Calculated properties

According to vdW-DF3-opt2, PbFeO(BO3) in No. 62 has a theoretical Eg^dir of 0.28 eV. According to G0W0 from HSE06, chalcopyrite CdGeAs2 (structure relaxed with r2SCAN+rVV10) has a theoretical Eg^dir of 0.62 eV. Experiment gives it a band gap of 0.57 eV.